RbCaSb (P4/nmm, No. 129), gap: HSE06 / the Bethe-Salpeter equation (on r²SCAN's bands) / S1 exciton binding energy (BSE) 0.439 eV / E(first bright exciton) − E(S1) 143 meV / E(first non-dark singlet) − E(S1) 143 meV / first bright exciton's total oscillator strength 0.39 per nm³ / oscillator strength of the first bright exciton along its strongest polarization direction 1.2 per nm³ / singlet–triplet energy gap ΔEST 80.7 meV
Mg2Ni3P (R-3m, No. 166) / DFT-r2SCAN / calculated density 5.61 g/cm3 / decomposition energy (negative if stable) -44 meV per atom / cohesive energy Ec 3.94 eV/atom / DOS(EF) 0.53 per eV per atom
ZnPdPt2O6 (Cmmm) / DFT-r2SCAN / average volume per atom 11 Å^3/atom
NaReO2F4 (P-42_1m, No. 113) / r²SCAN+rVV10 / average volume per atom 14 Å^3/atom
BaRh4Sb12 (Im-3, No. 204) / DFT-r2SCAN / formation energy from the elements -0.5 eV/atom
RuPdAl2 (Fm-3m) / PBEsol with the coupling to phonons / Sommerfeld coefficient 4.16 mJ/(mol K²)
double perovskite barium calcium tungsten oxide (Fm-3m, No. 225) / DFT-r2SCAN / ε∞ (r2SCAN) 4.18
hexagonal titanium diboride / PBEsol, at 300 K with vibrations / PBEsol volume at room temperature including vibrational effects 8.46 Å^3/atom; vs measured: volume 8.55 Å³/atom (diffraction)
orthorhombic tin(II) selenide (Pnma, No. 62) / rev-vdW-DF2 / net magnetization 0.0 μB/atom
CaZn2O3 (Cmc2_1, No. 36) / the learned potential PET-MAD, at its own relaxed structure and not DFT's / V_atom (MLIP) 13.28 Å^3/atom / energy of formation ΔEf from a machine-learned interatomic potential -2.205 eV/atom / machine-learning force field (MLFF) energy above rival phases 40 meV per atom
LuCuZnS3 (R3m, No. 160) / DFT-HSE06 / theoretical smallest direct gap 2.84 eV
LaAgBi2 (P4/nmm, No. 129) / r²SCAN+rVV10 / calculated density 9.83 g/cm3 / decomposition energy (negative if stable) -41 meV per atom / cohesive energy Ec 3.82 eV/atom / DOS(EF) 0.32 per eV per atom
BaAl2Te4 (I422) / r²SCAN+rVV10 / static εr 10
RbK3S3Cl2 (Pmn2_1, No. 31) / r²SCAN+rVV10 / calculated density 2.35 g/cm3 / decomposition energy (negative if stable) 65 meV per atom / cohesive energy Ec 3.21 eV/atom
Nb2O2Br3Cl (P1) / r²SCAN+D4 / net magnetization 0.0 μB/atom
Na2PtS2 (Cmc2_1, No. 36) / r²SCAN, of the electrons alone / birefringence δ 0.813
TiNbO3N (P-1) / DD-r²SCANH with spin-orbit coupling / theoretical band-gap energy 3.0 eV
Li2MgZnSb2 (Pmc21) / a calculation of effective masses (r²SCAN on HSE06's structure, without spin-orbit coupling) / smallest principal effective mass of holes 0.10 m₀ / maximum eigenvalue of the hole effective-mass tensor 1.12 m₀ / splitting between the top two valence bands at the VBM 0.31 eV / minimum interband spacing to the next-higher band over near-edge electron states 0.17 eV / minimum VB1–VB2 splitting over states near the VBM 0.23 eV / average effective mass of the heavier carrier (r2SCAN) 0.25 m₀
La2Ni2Sn (Immm, No. 71) / DFT-r2SCAN / calculated density 7.67 g/cm3 / decomposition energy (negative if stable) 46 meV per atom / cohesive energy Ec 4.62 eV/atom / DOS(EF) 0.45 per eV per atom
FeAs2P2 (C2221) / DFT-r2SCAN / clamped-ion dielectric permittivity ε(∞) 22.35 / wavenumber of the softest optical phonon 112 cm^-1 / max. Gamma-point phonon frequency (incl. LO/TO splitting) 445 cm^-1 / average Fe BEC -6.27 e / maximum refractive index n over all polarization directions 4.91
SrGa2Se4 (I422) / DFT-r2SCAN / theoretical band-gap energy 2.2 eV
calcium hydride bromide (R-3m, No. 166) / r²SCAN+rVV10 / average volume per atom 22 Å^3/atom; vs measured: CaHBr (P4/nmm): volume 19.62 Å³/atom (diffraction)
K3ZnH5 (I4/mcm, No. 140) / DFT-HSE06 / theoretical smallest direct gap 4.86 eV
HfIrGe (P-62m, No. 189) / DFT-r2SCAN / calculated density 14.99 g/cm3 / decomposition energy (negative if stable) 9 meV per atom / cohesive energy Ec 6.67 eV/atom / DOS(EF) 0.52 per eV per atom